| formula | space group | case | theory | remark | result | observed |
|---|---|---|---|---|---|---|
| Y3CuSnSe7 | P63 | - | PET-OMAD-S (machine-learned potential) | - | V/N 23.2 Å3/atom | - |
| GaAl3N3P | P3m1 | - | r2SCAN+rVV10 | - | DOS within ~0.2 eV of EF 0.132 states/eV per atom | - |
| tialite (aluminum titanate) | - | +1.2% uniaxial strain parallel to [010] | r²SCAN | - | a-axis length 3.577 Å; unit-cell parameter b 9.459 Å; lattice constant c 9.660 Å; calculated density 3.695 g/cc; mean distance to the closest neighbouring atom 1.854 Å; smallest first-neighbour distance of oxygen 1.837 Å | Al2TiO5 (pseudobrookite, Cmcm): a = 3.6 Å (Cmcm setting, single-crystal X-ray diffraction, on the paper's own axes); unstrained Al2TiO5 (orthorhombic, Cmcm): density 3.67 g/cm³ (298 K) |
| CoNiAg4 | P4/mmm | - | EAM (force field) | without LO-TO splitting | maximum zone-center phonon frequency (no LO-TO splitting) 219 cm⁻¹ | - |
| MgAg2SnSe3Te | Cm | - | r²SCAN | - | CBM effective mass 0.09 m₀ | - |
| TiW2 | I4/mmm | - | GGA-PBEsol | - | (ρλ)_ab 5.401 10⁻¹⁶ Ω m²; bulk resistivity × MFP, c direction 12.02 10⁻¹⁶ Ω m²; relative energy vs. the P-3m1 polymorph 21.06 meV atom⁻¹ | - |
| CuAl5 | P-62m | - | r²SCAN | - | bulk resistivity × MFP, c direction 5.586 10⁻¹⁶ Ω m² | - |
| VZrS3Te | P3m1 | using the HfZrS3Te cell parameters | PBEsol+DMFT | - | largest persistent d-electron local moment in the paramagnet 1.441 μ_B; largest instantaneous d-shell magnetic moment 2.204 μ_B; m*/m_band 2.683 | - |
| SrAg2S2 | I41/amd | - | PET-OMAD-S (machine-learned potential) | - | V/N 22.8 Å3/atom | - |
| WNiB | Cmcm | - | r²SCAN | - | DOS within ~0.2 eV of EF 0.476 states/eV per atom; direction-averaged Drude plasma frequency 5.094 eV; ρ0λ averaged over transport directions 9.778 10⁻¹⁶ Ω m² | - |
| TiAgCu2 | Fm-3m | - | GGA-PBEsol | - | VRH Poisson's ratio 0.361 | - |
| Sr3BAsO3 | P63/mmc | - | HSE | - | calculated E_gap 2.81 eV | - |